DFT results

According to DFT-PBEsol, FePtNi₆ (space group P4/mmm, #123) (biaxially strained by +1% in the (110) plane) has a volume of 11.3 Å³/atom.
As measured, VO2 (P42/mnm) has a volume of 9.77 Å³/atom (diffraction). According to DFT-PBE, rutile vanadium dioxide (space group P4₂/mnm, #136) has a volume of 10.0 Å³/atom.
According to DFT-PBE, chalcopyrite copper gallium telluride has a volume of 28.3 Å³/atom.
According to PBE+D3(BJ), Al₂SeS (space group P3m1, #156) (biaxially strained by +1.5% in the (0001) plane) has a volume of 23.4 Å³/atom.
At the rigid-ion Morse (force field) level, Ca₂TiZrO₆ (space group P4/mmm, #123) (at 4 GPa) shows a volume of 12.5 Å³/atom.
According to MACE-MPA-0 (machine-learned potential), Co₂Ag₃Cu (space group P2/m, #10) (at 3 GPa) has a volume of 14.6 Å³/atom.
According to PET-MAD-S 1.6 (machine-learned potential), In3GaP2As2 (space group Cm) has a volume of 25.6 Å³/atom.
According to DFT-r2SCAN, PbSi₅Ge₄C₂ (space group Cm, #8) (biaxially strained by +0.5% in the (001) plane) has a volume of 18.8 Å³/atom.
According to DFT (LDA), Co₃NiSi₄ (space group R3, #146) (biaxially strained by +2% in the (112̄0) plane) has a volume of 10.7 Å³/atom.
At the DFT-PBEsol level, FePt₂Ni (space group Pmmm, #47) shows a volume of 13.1 Å³/atom.
At the DFT-PBE level, ScHfRu₂ (space group P4/mmm, #123) shows a volume of 16.8 Å³/atom.
At the rSCAN level, Li₆AsO₅Cl (space group F4̄3m, #216) (biaxially strained by +1.5% in the (001) plane) shows a volume of 11.7 Å³/atom.